## MnFe2Ni3 (P4/nmm)
DFT-r2SCAN results
remark: doubtful: it relaxed to a cell whose proportions differ from the given one's by over 8%
volume: 11.6 A^3/atom

## Rb2CaZn2SeS3 (Cm)
r²SCAN+D4 results
volume: 25.5 A^3/atom

## LiAuP$_{2}$ (C2/m)
DFT-PBEsol results
volume: 18.4 A^3/atom

## MnFe$_{4}$PtNi$_{2}$ (Cm)
PET-OMat-S (machine-learned potential) results
volume: 12.5 A^3/atom

## Sr$_{2}$Ca$_{2}$Mg (I4/mmm)
DFT-PBEsol results
volume: 40.7 A^3/atom

## MnCo$_{3}$B$_{2}$ (Fmm2)
MACE-MPA-0 (machine-learned potential) results
volume: 8.7 A^3/atom

## Na4SnSe4 (P-421c)
DFT-r2SCAN results
volume: 26.9 A^3/atom

## antimony trisulfide (P2$_{1}$/c)
HSE06+D3 results
volume: 27.2 A^3/atom
observed: Sb2S3 (Pnma): volume 24.30 Å³/atom (diffraction)

## CsCu$_{3}$STe (Cm)
DFT-HSE06 results
remark: doubtful: it relaxed to a cell whose proportions differ from the given one's by over 8%
volume: 32.3 A^3/atom

## Mo3WCr2Pd2N2 (Fmmm)
DFT-PBEsol results
volume: 12.6 A^3/atom

## CsAlTe$_{2}$ (I4/mcm)
DFT-r2SCAN results
volume: 38.0 A^3/atom

## K$_{2}$NaCdF$_{6}$ (I4/m)
PET-MAD-S 1.6 (machine-learned potential) results
volume: 15.5 A^3/atom